Computed values

According to PBEsol, cubic BaZrO3 has an isotropic shear modulus of 98.1 GPa, an isotropic Young's modulus of 245 GPa, an isotropic Poisson's ratio of 0.250, an elastic constant C11 of 324 GPa, an elastic constant C12 of 82.8 GPa and an elastic constant C13 of 82.8 GPa. As measured, BaZrO3 (Pm-3m) has a shear modulus of 97.2 GPa (polycrystal, 96% dense, 298 K), a Young's modulus of 240.5 GPa (polycrystal, 96% dense, 298 K) and a Poisson's ratio of 0.31.
According to LDA, zinc blende AlP has a volume of 20 Å³/atom.
According to r²SCAN+rVV10, KI in Fm-3m has a lattice constant a of 7.006 Å. Experiment gives KI (Fm-3m) a = 7.06 Å.
At the rev-vdW-DF2 level, haydeeite (Cu3Mg(OH)6Cl2) shows an energy of formation of -1.1 eV/atom.
According to RPBE, Reuss's bound, as under hydrostatic pressure, calcite-type MgCO3 has a bulk modulus of 88 GPa. Measurements on it find a bulk modulus of 108 GPa (calcite-type rhombohedral, 300 K, powder XRD in diamond-anvil cell).
According to BEEF-vdW, Lu in #194 has an isotropic shear modulus of 31.7 GPa, an isotropic Young's modulus of 77.6 GPa, an isotropic Poisson's ratio of 0.224, an elastic constant C11 of 90.9 GPa, an elastic constant C12 of 29.1 GPa and an elastic constant C13 of 21.4 GPa. In the lab, Lu (P63/mmc) shows a shear modulus of 27.2 GPa (single crystal, Hill average of measured single-crystal constants), a Young's modulus of 68.4 GPa (hcp), a Poisson's ratio of 0.26 (polycrystal, 298 K), a C11 of 86.2 GPa (single crystal), a C12 of 32 GPa (single crystal, ultrasonic) and a C13 of 28 GPa (single crystal, ultrasonic).
According to r2SCAN, T′-Nd2CuO4 has a lattice constant a of 3.947 Å and a lattice constant c of 12.258 Å. In the lab, Nd2CuO4 (I4/mmm) shows a = 3.945, c = 12.174 Å (T' (Nd2CuO4 type), polycrystal, oxygen content 3.95 by TGA, powder XRD).
According to HISS, claudetite (As2O3) (structure relaxed with r2SCAN+rVV10) has a calculated least direct gap of 5.82 eV. In experiments on As2O3 (P21/c), the band gap is 4.0 eV (monoclinic).
At the r²SCANh level, BaMn2P2 in I4/mmm shows a bulk modulus of 54 GPa.
According to HSEsol, pyrite FeS2 has an elastic constant C33 of 422 GPa, an elastic constant C44 of 130 GPa and an elastic constant C66 of 130 GPa. Experiment gives it a C44 of 105.2 GPa (pyrite, single crystal, 298 K).
At the revPBE level, CaZnOS in P63mc shows a volume of 18 Å³/atom.
According to LAK, rock salt AgBr in #225 has a bulk modulus of 42 GPa. When it is measured, the bulk modulus is 40.5 GPa.
At the revPBE level, CdSiO3 in P21/c shows a calculated least direct gap of 2.56 eV. In the lab, CdSiO3 (P21/c) shows a band gap of 5.1 eV (powder, 10 K, synchrotron UV-VUV luminescence excitation edge).
At the optB86b-vdW level, Pd2HfGa in #225 shows an energy of formation of -0.7 eV/atom.
According to HSE06+D3, GdRh in Pm-3m has a volume of 19 Å³/atom. Experimentally, it has a volume of 20.27 Å³/atom (diffraction).
According to LAK, Fe2B2O5 in #2 has an energy of formation of -2.1 eV/atom.
According to PBE+U, 2-MnP4 has a net moment of 0.9 μB/atom.
According to HSE06, villiaumite (NaF) (at the r2SCAN geometry) has a calculated least direct gap of 8.64 eV. When it is measured, the band gap is 11.5 eV (approximate value).
According to r2SCAN, CeMoO4Cl in Pc (remark: in its own antiferromagnetic order) has a net moment of 0.0 μB/atom.
At the PBE+D3 level, sphalerite-type CdTe shows a TO phonon at Γ of 141 cm⁻¹. As measured, it has a zone-centre TO phonon of 141.1 cm⁻¹.
According to vdW-DF3-opt2, hexagonal MnPtGa has an energy of formation of -0.4 eV/atom.
According to HSEsol, GdPd3 in #221 has a net moment of 1.8 μB/atom. Experimentally, it has a saturation moment per atom of 1.75 μB (cubic AuCu3 type, 1.8 K, isothermal magnetisation).
According to LC-ωPBE, ZnAs2 in P21/c (on the r2SCAN structure) has a calculated least direct gap of 5.12 eV. In the lab, ZnAs2 (P21/c) shows a band gap of 0.9 eV (298 K).
According to HSE06+D3, cubic VN has a lattice constant a of 4.131 Å. Experimentally, it has a = 4.14 Å (cF8).
According to PET-OMat (a learned potential that was trained on PBE), at its own relaxed structure and not DFT's, long-period superstructure ε-Cu3Sn has an energy of formation of 0.0 eV/atom. Measurements on Cu3Sn (phase not stated) find a formation enthalpy of -30.1 kJ/mol.
At the r2SCAN level, cotunnite (PbCl2) shows a lattice constant a of 7.673 Å, a lattice constant b of 4.551 Å and a lattice constant c of 9.180 Å. In experiments on it, a = 7.608, b = 4.525, c = 9.03 Å (on the paper's own axes).
According to optB86b-vdW, full-Heusler Co2TiSi has a volume of 12 Å³/atom.
According to B3LYP, szomolnokite (FeSO4·H2O) has a calculated least direct gap of 4.16 eV.
According to LAK, InTe in Fm-3m (remark: without LO-TO splitting) has a top optical phonon of 58 cm-1.
According to B3LYP, spinel ZnCr2Se4 has a net moment of 0.9 μB/atom. As measured, ZnCr2Se4 (Fd-3m) has a saturation moment per atom of 0.82 μB (spinel, in a saturating field, 5 K, magnetometry).
According to HSE06+D3, cubic NbC has an elastic constant C33 of 816 GPa, an elastic constant C44 of 202 GPa and an elastic constant C66 of 202 GPa. Experiment gives NbC (Fm-3m) a C44 of 150 GPa (rock salt, single crystal).
According to optB88-vdW, rhodochrosite (MnCO3) in #167 has a bulk modulus of 106 GPa. Measurements on it find a bulk modulus of 107 GPa.